Q: What does r²SCAN give for CrNi2Zn intermetallic in P4/mmm, tetragonal?
A: The magnetic moment is 0.0 μB/atom.

Q: What does r²SCAN give for bcc Fe in Im-3m?
A: The 3d orbital population per Fe atom (occupied states) is 6.8 and the band center ε_3d − EF of occupied Fe states is -2.34 eV.

Q: What does r²SCAN give for CeSiO4 in I41/amd?
A: The 5d orbital population per Ce atom (occupied states) is 1.3, the Ce 5d-band center vs. VBM (occupied states) is -2.99 eV, the 4f orbital population per Ce atom (occupied states) is 0.8, the Ce 4f-band center vs. VBM (occupied states) is -1.48 eV, the 3p orbital population per Si atom (occupied states) is 0.8 and the Si 3p-band center vs. VBM (occupied states) is -3.73 eV.

Q: What does HSE06 give for Ti3Se4 (titanium selenide) in P63/m, hexagonal?
A: The calculated VBM–CBM gap is 0.0 eV.
Experimentally, Ti3Se4 (C2/m) has a band gap of 0 eV (metallic, no gap).

Q: What does r²SCAN give for Mg2HfIn intermetallic in P4/mmm, tetragonal?
A: The lightness in the CIE L*a*b* color space is 79, the a* (CIELAB colour) is -3, the CIE 1976 b* coordinate is 3 and the chroma C* is 4.

Q: What does r²SCAN give for Rb3Hg2F9 (rubidium mercury fluoride) in P-3m1, trigonal?
A: The ⟨q_Bader⟩(Rb) is 0.92 e, the ⟨q_Bader⟩(Hg) is 1.54 e and the ⟨q_Bader⟩(F) is -0.65 e.

Task: estimate the r²SCAN result for Mn2Pt8P (manganese platinum phosphide) in P4/mmm, tetragonal.
Answer: imaginary part of the interband dielectric function at 3 eV 16 and imaginary part of the interband dielectric function at 5 eV 6.7

Q: What does r²SCAN+rVV10 give for C3H9AsN6O4 in P-1, triclinic?
A: The linear pressure coefficient of Eg is -53.9 meV/GPa, the calculated band gap volume deformation potential is 1.02 eV, the calculated hydrostatic deformation potential of the lowest direct gap (dE/d ln V) is 0.89 eV and the bulk modulus (K) is 18.9 GPa.

Q: What does r²SCAN shifted to the HSE06 gap + spin-orbit coupling give for Tl3Y2BiSe6 in C2/m?
A: The calculated absorption onset relative to the band gap is 0.90 eV, the energy at which direct absorption first reaches 10 per micrometre is 1.99 eV, the direct optical absorption coefficient α at λ = 589 nm is 16 per μm and the ideal solar cell efficiency η (thickness L = 0.5 μm, direct absorption) is 10.2 %.

Q: What does r²SCAN give for La2MgAg2 intermetallic in P4/mbm, tetragonal?
A: The Ag–Ag nearest-neighbor distance is 2.93 Å, the La–Ag nearest-neighbor distance is 3.11 Å and the Mg–Ag nearest-neighbor distance is 3.26 Å.

Task: estimate the r²SCAN result for ZrPdZn2 in P21/m.
Answer: plasma frequency 3.81 eV, rms electron group velocity at EF 3.58 ×10⁵ m/s, ρλ 13.5 ×10⁻¹⁶ Ω m², minimum plasma frequency 3.63 eV, largest principal value of ωp 3.92 eV and resistivity–mean free path product along the best axis 12.7 ×10⁻¹⁶ Ω m²

Task: estimate the r²SCAN+rVV10 result for RbCeSnSe3 (rubidium cerium tin selenide) in P21/m, monoclinic.
Answer: μ0M 0.056 T